| Formula | Symmetry | Case | Theory | Remark | Net moment [μB per atom] | measured |
|---|---|---|---|---|---|---|
| tetragonal BaLaRuO4 | I4mm, No. 107 | - | optB88-vdW | - | 0.09 | - |
| LaCoNiP2 | I-4m2 | +2% biaxial strain in the (001) plane | HSE12 | doubtful: it relaxed to a cell whose proportions differ from the given one's by over 8% | 0.38 | - |
| cubic Ni | Pm-3n, No. 223 | - | PBEsol | - | 0.59 | Ni (Fm-3m): saturation moment per atom 0.616 μB (extrapolated to 0 K) |
| tetragonal Fe2Co3Pd | P4mm, No. 99 | - | PBEsol | - | 1.80 | - |
| rhombohedral PbSc2RuO6 | R3, No. 146 | (0001) in-plane biaxial strain of +2%, no out-of-plane cell relaxation | PBEsol | - | 0.20 | - |
| orthorhombic MgVO3 | Cmcm, No. 63 | -0.8% equibiaxial strain in (100) | PBEsol | - | 0.20 | - |
| cubic Zr3MnO | Pm-3m, No. 221 | uniaxial strain ∥ [110]: -1% | PBEsol+U | - | 0.74 | - |
| cubic Fe3Ge | Fm-3m, No. 225 | - | r2SCAN+rVV10 | - | 1.77 | saturation moment per atom 1.323 μB (saturation magnetisation) |
| tetragonal FePt2Ni | P4/mmm, No. 123 | (001) in-plane biaxial strain of +1%, no out-of-plane cell relaxation | r²SCAN | - | 1.30 | - |
| 1T-VSe2 | - | uniaxial strain ∥ [0001]: -2% | rVV10 | - | 0.27 | - |
| rhombohedral MnFeO3 | R3, No. 146 | - | rVV10 | - | 0.61 | - |
| rhombohedral NiWF6 | R-3, No. 148 | - | LDA | - | 0.00 | - |
| tetragonal LaPdMnGe2 | I-4m2, No. 119 | -1% equibiaxial strain in (110) | r2SCAN+rVV10 | - | 0.82 | - |
| monoclinic Nb4Co3Ir5 | P2/m, No. 10 | - | HSE06 | - | 0.37 | - |
| MnCo3 | Pm-3m | - | HSE06 | - | 2.36 | Co0.75Mn0.25 (alloy, Fm-3m): saturation moment per atom 0.5 μB (magnetisation) |
| tetragonal K2MnF2Cl4 | I4/mmm, No. 139 | - | PBEsol | - | 0.33 | - |
| trigonal WV3S6Te2 | P3m1, No. 156 | - | r2SCAN+rVV10 | - | 0.24 | - |
| Pd4CuIn | P3m1 | - | HSE06 | doubtful | 0.14 | - |
| layered perovskite Rb2MnF4 | - | - | rMS-RPBEl | not the ground state | 0.71 | - |
| MnCo2Ge | Fm-3m | +1.6% uniaxial strain along [111] | WC | - | 1.25 | unstrained MnCo2Ge (Fm-3m): saturation moment per atom 1.25 μB (polycrystal, 4.2 K, magnetisation at 70 kOe) |
| trigonal Mg2VI6 | P-31m, No. 162 | - | LDA | - | 0.33 | - |
| rhombohedral CoNi3 | R-3m, No. 166 | +0.8% equibiaxial strain in (0001) | HISS | - | 1.20 | unstrained CoNi3 (alloy, Fm-3m): saturation moment per atom 0.9625 μB (magnetic induction) |
| Ti3Zn2Cd | Cmmm | - | optPBE-vdW | - | 0.34 | - |
| half-Heusler ErPdBi | - | - | r²SCAN | - | 0.97 | - |